DFT results

* CsHgTlCl6 (P312), +1% uniaxial strain along [11-20]: HSE06 average volume per atom 35.7 Å³ per atom
* Zn4GeSTe4 (I4mm): r2SCAN average volume per atom 23.9 Å³ per atom
* PNO2F6 (C2/m): rev-vdW-DF2 average volume per atom 11.8 Å³ per atom
* Mo (P63/mmc): r2SCAN average volume per atom 16.0 Å³ per atom; vs experimental value: Mo (Im-3m): volume = 15.58 Å³/atom (diffraction)
* Ga3AlTeSe3 (P3m1), at 3 GPa: PET-OMAD-S+D3(BJ) (machine-learned potential) average volume per atom 22.7 Å³ per atom
* SrZn2InGe (I4mm): PET-OMAD-S (machine-learned potential) average volume per atom 21.5 Å³ per atom
* PtCuGaAl (F-43m): LDA average volume per atom 13.4 Å³ per atom
* Ag3CuS2 (I41/a): PET-MAD-S 1.6 (machine-learned potential) average volume per atom 19.2 Å³ per atom; vs experimental value: Ag3CuS2 (I41/amd): volume = 18.41 Å³/atom (diffraction)
* Zr5Ir4Co (P4/mmm): SevenNet-l3i5 (machine-learned potential) average volume per atom 17.7 Å³ per atom
* K4TlInCl6 (C2/m), +1.5% biaxial strain in the (010) plane: HSE06 average volume per atom 33.3 Å³ per atom
* RbK4CuSb2 (R-3m): PET-MAD-S 1.6 (machine-learned potential) average volume per atom 36.0 Å³ per atom
* carbon ditelluride (P4_2/mnm): r2SCAN+D3(BJ) average volume per atom 36.4 Å³ per atom
* Sr3Ta2TiO9 (P-3m1), -2.4% uniaxial strain along [11-20]: r2SCAN average volume per atom 12.6 Å³ per atom
* Mg3NiO4 (Cmmm): HSE06 average volume per atom 9.2 Å³ per atom
* TaRuPt4 (F-43m): HSE06 average volume per atom 16.0 Å³ per atom
* BaSrAg2AsSb (Imm2): SevenNet-0 (machine-learned potential) average volume per atom 29.3 Å³ per atom